PET-OMat-S+D3(BJ) (machine-learned potential) predicts that ZrHf$_{2}$S$_{5}$Se (Cm, monoclinic) has a shear modulus (Hill average) of 27.66 GPa and a Young's modulus (Hill average) of 67.51 GPa.
DFT-PBE predicts that HfTi3N2 (Amm2) has a density of states within about 0.2 eV of the Fermi level of 0.474 states/eV per atom.
HSE06@PBE predicts that the (111) antifluorite K$_{2}$Te surface (19.0 Å thick film) has an ionization energy of 4.04 eV.
DFT-PBEsol gives the (010) Hg$_{6}$SeTe$_{5}$ surface (Cm, monoclinic) (6.8 Å thick film) an ionization energy of 4.98 eV.
DFT-PBEsol predicts that a neutral Zn vacancy in PbZnO2 (P4/nmm) (32-atom cell) (remark: doubtful: the moment doesn't fit the electron count, so bands are partly filled on this k-mesh) has a calculated widest gap near the Fermi level of 0.865 eV and a calculated gap between filled and empty levels of 0.000 eV.
DFT-r2SCAN predicts that the (110) intermetallic CoCuAl surface (F$\bar{4}$3m, cubic) (9.7 Å thick film) (remark: doubtful: it includes the strain energy of another functional's geometry) has a surface energy of 1.27 J/m2.
LAK gives Ru2CoCuAl2 (P2/m) a density of states within about 0.4 eV of the Fermi level of 0.605 states/eV per atom, a spin polarisation near the Fermi level of -26.32 % and a largest spin moment on one atom of 1.861 μB.
DFT-PBEsol gives the titanium silicide TiSi (Cmmm, orthorhombic) a lattice constant a of 3.621 Å, a lattice constant b of 4.108 Å, a lattice constant c of 3.791 Å, a density of 4.473 g/cm³, a mean distance to the nearest neighbour of 2.622 Å and a shortest distance between two atoms of 2.622 Å. In the lab, TiSi (Pnma) shows a density of 4.21 g/cm³ (X-ray).
r2SCAN+D3(BJ) gives an ultrathin sheet of tetradymite-type Bi$_{2}$Te$_{2}$Se (R$\bar{3}$m, rhombohedral) (1-layer slab) a mean distance to the nearest neighbour of 3.050 Å, a height between the outermost atoms of 7.241 Å and a lattice constant a of 4.290 Å.
PET-OMat-S (machine-learned potential) predicts that the point defect Va$_{Ga}^{×}$ in calcite-type GaBO$_{3}$ (relative to the pure elements, supercell of 40 atoms) has a defect formation energy of 9.27 eV.
DFT-PBE predicts that tetragonal rutile SnO$_{2}$ has a calculated widest gap near the Fermi level of 0.991 eV and a calculated gap between filled and empty levels of 0.991 eV. Experimentally, it has a band gap of 3.8 eV (rutile, powder, UV-vis-NIR diffuse reflectance).
DFT-PBE gives the point defect In$_{Ga}^{×}$ (site 2 of 3) in indium gallium aluminum nitride InGa$_{3}$Al$_{2}$N$_{6}$ (P3m1, trigonal) (relative to the pure elements, supercell of 36 atoms) (remark: doubtful: it includes the strain energy of another functional's geometry) a defect formation energy of 1.70 eV.
DFT-r2SCAN predicts that the point defect Ge$_{Si}$ (next to 2 Hf, 6 Si, 1 Ti and 3 W) in titanium tungsten hafnium silicide TiW$_{2}$HfSi$_{4}$ (Pmm2, orthorhombic) (6.25% Ge doping) (remark: doubtful: the cells may differ in a second way, such as a distortion that only some of them made, so their differences needn't come from the stated change) has a lattice constant a of 3.041 Å, a lattice constant b of 7.823 Å, a lattice constant c of 5.248 Å, a mean distance from the doped site to its 12 nearest neighbours of 2.861 Å and a change in volume per atom of 0.483 %.
DFT-HSE06 gives TiSiC$_{2}$ (P3m1, trigonal) a calculated smallest direct gap of 2.246 eV.
MACE-MPA-0 (machine-learned potential) predicts that the point defect Cl$_{Se}$ (next to 3 Sn) in tin platinum selenide SnPtSe$_{4}$ (P$\bar{3}$m1, trigonal) (1 in every 16 substituted) (remark: doubtful: it includes the strain energy of another functional's geometry) has a substitution energy of -0.89 eV.
rev-vdW-DF2 predicts that the point defect Va$_{Fe}^{×}$ in iron iodide FeI$_{2}$ (P$\bar{3}$m1, trigonal) (I-rich limit, 24-atom supercell) has a defect formation energy of -1.17 eV.
DFT-r2SCAN predicts that Zr2S3Te (P3m1) (remark: doubtful) has a density of states within about 0.4 eV of the Fermi level of 0.176 states/eV per atom.
revPBE gives the (10$\bar{1}$0) Mg$_{6}$SeTe$_{5}$ surface (P$\bar{3}$m1, trigonal) (3.6 Å thick film) an electron affinity of 3.63 eV.
Stillinger-Weber (force field) gives an ultrathin sheet of Mo$_{4}$TeS$_{3}$Se$_{4}$ an energy of mixing from MoSSe and MoTeSe as such sheets of 15.23 meV/atom.
DFT-PBEsol gives Pb3SSeTe (11-20) (P3m1) (4.4 Å slab) an electron affinity of 3.40 eV.
r2SCAN+D3(BJ) predicts that Lu2O3 (R-3c) (remark: doubtful: it includes the strain energy of another functional's geometry) has an energy of formation of -3.87 eV/atom. Experiment gives Lu2O3 (Ia-3) a formation enthalpy of -449.8 kcal/mol, or -3.901 eV/atom (298 K).
DFT-PBEsol predicts that the indium gallium phosphide InGa$_{3}$P$_{4}$ (Cm, monoclinic) has an energy of formation of -0.34 eV/atom.
PBE+D2 gives an ultrathin sheet of β-ZrNI (2 layers thick) an electron affinity of 4.35 eV.
DFT-PBEsol gives intermetallic Li$_{9}$Al$_{4}$ (P$\bar{1}$, triclinic) a density of states within about 0.4 eV of the Fermi level of 0.264 states/eV per atom.